First-principles data

tetragonal ordered FeSe₀.₅Te₀.₅ (P4mm) | rev-vdW-DF2 | electronic DOS in a window of about ±0.2 eV centered on the Fermi energy: 0.784 states/eV per atom | Fermi-surface average of v_F: 2.638 10⁵ m/s | degree of spin polarisation around E_F: 0.91 % | largest on-site spin moment: 1.745 μ_B
rhombohedral BaTiO₃ | GLLB-SC | calculated VBM–CBM gap: 4.41 eV; vs experiment: BaTiO3 (perovskite): band gap 3.2 eV (approximate, undoped)
ZnSnO3 (R32) | vdW-DF-cx | hole eff. mass (directional harmonic avg.): 1.652 m₀
MoSe₂, two-dimensional (2D) nanosheet | RPBE | valence band maximum below the vacuum level: 5.23 eV
triclinic Mn₃Tl₂Te₆O₁₈ (P1̄) | PBE+U | enthalpy of formation: -1.54 eV atom⁻¹
orthorhombic KSc₂CrF₁₀ (Pmma) | r2SCAN | largest on-site spin moment: 2.870 μ_B
tetragonal LuSi₂NbO₈ (I4̄m2), +3.6% isotropic strain within the (100) plane | PBE | calculated VBM–CBM gap: 2.59 eV
cubic PtSe₂ (Pa3̄) | PBEsol | V/N: 19.4 A^3/atom; vs experiment: PtSe2 (P-3m1): volume 20.18 Å³/atom (diffraction)
trigonal ordered Mg₀.₅Zn₀.₅O (P3m1), +2.4% isotropic strain within the (0001) plane | GW (G0W0@PBE) | calculated VBM–CBM gap: 3.33 eV; vs experiment: Mg0.5Zn0.5O (alloy): band gap 4.5 eV (film, metastable solid solution)
trigonal Mo₂S₂SeTe (P3m1) | PBE+D3(BJ) | V/N: 19.3 A^3/atom
orthorhombic Co₂C (Pnnm), +1.2% isotropic strain within the (001) plane | PBE | d_max from C to its first coordination shell: 1.918 Å | strain perpendicular to the (001) plane: -1.034 %
orthorhombic TiGeSi (F222) | MACE-MPA-0 (machine-learned potential) | V/N: 15.1 A^3/atom
rhombohedral AuCuO₂ (R3̄m) | PBE | V/N: 14.7 A^3/atom
cubic GaSb, +1.5% biaxial (110) strain at constant perpendicular cell length | PET-OMat-S+D3(BJ) (machine-learned potential) | frequency of the lowest Γ-point optical mode (negative values denote imaginary frequencies): 212.8 cm-1
tetragonal CaPbTi₂S₆ (P4/mmm) | rSCAN | electronic DOS in a window of about ±0.2 eV centered on the Fermi energy: 0.227 states/eV per atom
orthorhombic CO₂ (Ima2), -2% isotropic strain within the (010) plane | MACE-MPA-0 (machine-learned potential) | total energy per atom referenced to zero strain: 7.330 meV per atom | avg. in-plane stress (+ = tension): -6.189 GPa
rhombohedral InCo₃BiS₂ (R3̄m) | PBEsol | V/N: 15.6 A^3/atom
trigonal Mo₂V₂S₅Se₃ (P3m1), uniaxial [11̄00] strain of +1.6%, laterally clamped | PBE+D3(BJ) | net spin moment: 0.14 μB/atom
monoclinic SnSSe (Cm) | PBE+D3(BJ) (remark: doubtful) | hole eff. mass (directional harmonic avg.): 0.733 m₀
monoclinic Li₂MnO₂F (Cc), +1% isotropic strain within the (001) plane | PBEsol | net spin moment: 0.67 μB/atom
orthorhombic SrIrCd₄ (Pmma), +3% isotropic strain within the (001) plane | PBEsol | V/N: 23.7 A^3/atom
willemite-II Si3N4 (I-43d) | HSE06@PBE | calculated VBM–CBM gap: 5.55 eV; vs experiment: Si3N4 (amorphous): band gap 5.0 eV (stoichiometric)
rhombohedral SnSi₆C₇ (R3m), +1.2% axial strain in the [0001] direction | GFN1-xTB (tight binding) | calculated VBM–CBM gap: 1.96 eV
trigonal TiSi₅C₆ (P3m1) | PBE | enthalpy of formation: -0.21 eV atom⁻¹